- Pb2ZrTiO6 [P4/mmm]: WC (remark: doubtful: it includes the strain energy of another functional's geometry) E_form -2.40 eV/atom
- tetragonal MnCo4Ni3 [No. 115], +1% uniaxial strain parallel to [001]: LDA near-Fermi-level density of states (DOS, window half-width ≈ 0.2 eV) 1.146 states/eV per atom, electron spin polarization in an energy window around EF -21.86 %, highest spin magnetic moment among all atomic sites 2.787 μB
- trigonal platinum disulfide (PtS2) [No. 164]: PBE+D3(BJ) crystallographic density Dx 8.315 g/cm3, average distance from each atom to its closest neighbor 2.392 Å, cell parameter a 3.580 Å, cell length c 4.665 Å, mean distance d_avg of the 3 nearest atoms from the S site 2.392 Å; vs experiment: density = 7.66 g/cm³ (298 K), a = 3.544, c = 5.029 Å (CdI2 type)
- monoclinic WRu3O8 [No. 10], +4.5% biaxial strain parallel to (001): WC (remark: doubtful: the average over energy may be far from the value at the Fermi level itself, and can even change the other way) near-Fermi-level density of states (DOS, window half-width ≈ 0.4 eV) 0.656 states/eV per atom
- monoclinic TiWN [No. 8]: RPBE near-Fermi-level density of states (DOS, window half-width ≈ 0.2 eV) 0.369 states/eV per atom
- orthorhombic Ti4CN3 [No. 47]: MACE-MPA-0 (machine-learned potential) polycrystalline shear modulus in the Voigt-Reuss-Hill approximation 193.7 GPa, E_VRH 469.3 GPa
- rhombohedral PbSc2SnO6 [No. 155]: PBEsol mean atomic volume 12.9 Å^3/atom
- orthorhombic FeCoB2 [No. 31]: PBEsol near-Fermi-level density of states (DOS, window half-width ≈ 0.2 eV) 0.631 states/eV per atom, electron spin polarization in an energy window around EF -68.69 %, highest spin magnetic moment among all atomic sites 1.109 μB
- orthorhombic CdZnSnO4 [No. 74], -3% uniaxial strain parallel to [100]: PBEsol mean atomic volume 12.7 Å^3/atom
- rhombohedral InGaS2 [No. 160], lattice parameters set to InGaSe2 values: PBE+D3(BJ) compression modulus 12 GPa
- monoclinic ZrWO5 [No. 5], ordered C2 structure: MACE-MPA-0 (machine-learned potential) polycrystalline shear modulus in the Voigt-Reuss-Hill approximation 61.73 GPa, E_VRH 165.3 GPa, maximum phonon frequency at Γ (simulation cell) 929.5 cm^-1, total energy with respect to the Amm2-ordered phase -50.89 meV per atom
- orthorhombic FeIrNi2 [No. 25], pressurized to 3 GPa: PBE maximum first-shell bond length around iridium 2.656 Å, (V − V0)/V0 -1.310 %
- tetragonal Fe2Co3Pt3 [No. 115], -2.4% uniaxial strain parallel to [001]: PBE ⟨ε⊥⟩ 0.930 %
- trigonal Ge5Si [No. 164], (0001) in-plane biaxial strain of -3%, no out-of-plane cell relaxation: PBEsol E_strained − E_unstrained 25.10 meV per atom, mean in-plane stress (negative in compression) -6.352 GPa
- tin selenide (SnSe), 2D sheet: HSE06 conduction band minimum below the vacuum level 3.19 eV
- monoclinic ScInN2 [No. 12]: PET-MAD-S 1.6 (machine-learned potential) (remark: without LO-TO splitting) ω_max(Γ) 625 cm^-1
- monoclinic PdCrO2 [No. 12], (001) in-plane biaxial strain of +2%, no out-of-plane cell relaxation: PET-OMat-S (machine-learned potential) (remark: doubtful) E_strained − E_unstrained 8.715 meV per atom, mean in-plane stress (negative in compression) 5.797 GPa
- trigonal In3ScN4 [No. 156]: LAK electron effective mass 0.15 m₀
- InN [P-6m2], started as P-6m2: PBE+D3(BJ) mean atomic volume 15.8 Å^3/atom; vs experiment: InN (P63mc): volume = 15.39 Å³/atom (diffraction)
- orthorhombic Pt2GeSi [No. 26], -1% biaxial strain parallel to (001): PBEsol cell parameter a 3.617 Å, cell length b 5.963 Å, cell length c 5.728 Å, crystallographic density Dx 13.20 g/cm3, average distance from each atom to its closest neighbor 2.441 Å, distance from germanium to the closest atom in its first coordination shell 2.489 Å
- VOCl, sheet, +2% biaxial strain in its plane: PBEsol net magnetic moment μ 0.67 Bohr magnetons per atom
- orthorhombic cesium copper trichloride (CsCuCl3) [No. 20], (001) in-plane biaxial strain of +1%, no out-of-plane cell relaxation: HSE06 calculated band-gap energy 0.74 eV; vs experiment: CsCuCl3 (perovskite): optical gap = 2.2 eV (film, direct, UV-Vis Tauc plot)
- Sb2Se2Te, 2D sheet, isotropic in-plane strain of -1.6%: PBE+D3(BJ) hole effective mass (harmonic mean over directions) 0.227 m₀
- Ti2Si2MoC5 [R3m]: PBE E_form -0.02 eV/atom
- In2Ga3Al3N8 [Pm], -1% biaxial strain in the (001) plane: r2SCAN hole effective mass (harmonic mean over directions) 0.667 m₀, E_strained − E_unstrained 3.105 meV per atom, mean in-plane stress (negative in compression) -3.998 GPa
- orthorhombic Hf2SnO6 [No. 71]: SevenNet-l3i5 (machine-learned potential) mean atomic volume 11.1 Å^3/atom
- RuCo [Cm], -4.5% uniaxial strain along [001]: PBEsol near-Fermi-level density of states (DOS, window half-width ≈ 0.2 eV) 1.291 states/eV per atom, electron spin polarization in an energy window around EF 0.13 %, highest spin magnetic moment among all atomic sites 0.581 μB, E_strained − E_unstrained 40.92 meV per atom, stress along the uniaxial loading direction (positive for tension) -25.54 GPa
- trigonal K3ClI2 [No. 164], +2.4% biaxial strain parallel to (11-20): PBE0 calculated smallest direct gap 5.333 eV
- GeCS4 [I-4]: MACE-MPA-0 (machine-learned potential) compression modulus 31 GPa
- MgZn3S3Te [P3m1], +3% uniaxial strain along [11-20], other dimensions held: MACE-MPA-0 (machine-learned potential) wavenumber of the lowest-lying optical phonon at the Brillouin zone centre (negative if imaginary) 40.66 cm^-1
- MoReS2Se2 [R3m]: optB88-vdW mean atomic volume 19.5 Å^3/atom
- orthorhombic RhNiCu [No. 42]: PBE mean atomic volume 12.7 Å^3/atom